DFT results

* SbGa3N3As (P3m1): DFT (r2SCAN) volume 16 Å^3/atom
* Ga3In2N4Sb (Imm2): DFT (LDA) volume 16 Å^3/atom
* GaF (Imma): rVV10 volume 18 Å^3/atom
* NiAu5 (Cmmm): EAM (force field) volume 16 Å^3/atom
* fergusonite YNbO4: MACE-MPA-0 (machine-learned potential) volume 13 Å^3/atom [expt.: volume 12.36 Å³/atom (diffraction)]
* L21-TiNi2Al: DFT (LDA) volume 12 Å^3/atom
* O3-NaCoO2 (R-3m), ε_biax = -2% in the (0001) plane: DFT (r2SCAN) volume 9 Å^3/atom
* HfTiOS (R3m): hybrid DFT (HSE06) volume 13 Å^3/atom
* Te (R-3), 0.5 GPa: r²SCANh volume 36 Å^3/atom [expt.: Te (P3221) at ambient pressure: volume 33.77 Å³/atom (diffraction)]
* 3R-NbSe2 (R3m): BEEF-vdW volume 24 Å^3/atom [expt.: volume 21.62 Å³/atom (diffraction)]
* InAl3P3As (P3m1): DFT (r2SCAN) volume 22 Å^3/atom
* HfAlSe (P4/nmm): HISS volume 19 Å^3/atom